First-principles data

Formula  Symmetry  Case  Method  Remark  Mean atomic volume [Å³/atom]  measured
GeSnO2  P4mm  -  rev-vdW-DF2  -  16.0  -
TiPt₂NiSi₄  Pm  -1% equibiaxial strain in (010)  DFT-PBE  -  14.7  -
V₂NbMoO₈  Cmmm  -1% equibiaxial strain in (100)  DFT-PBE  -  10.7  -
AlBNP  Cm  +1% uniaxial strain along [001]  DFT-PBEsol  -  11.9  -
MnTe  I4̄m2  -  DFT-PBEsol  -  28.9  MnTe (P63/mmc): volume = 25.20 Å³/atom (diffraction)
Re2S3Te  P3m1  -  DFT (LDA)  -  18.4  -
ordered In₀.₂₅Al₀.₇₅N  P3m1  -  CHGNet 0.3.0 (machine-learned potential)  -  11.9  -
Rb2PtI6  Fm-3m  -1.5% biaxial strain in the (001) plane  DFT-r2SCAN  -  40.3  unstrained Rb2PtI6 (Fm-3m): volume = 39.20 Å³/atom (diffraction)
ordered Ga₀.₅Al₀.₅N  P3m1  +1% equibiaxial strain in (112̄0)  PBE+D3  -  11.3  -
SnGe₄Si₇  Cm  -  DFT-r2SCAN  -  22.0  -
Au₂CoSn  P6̄m2  -  DFT-PBE  not the ground state  20.4  -
Ga4Sb3P  P-43m  -  DFT-PBE  -  27.4  -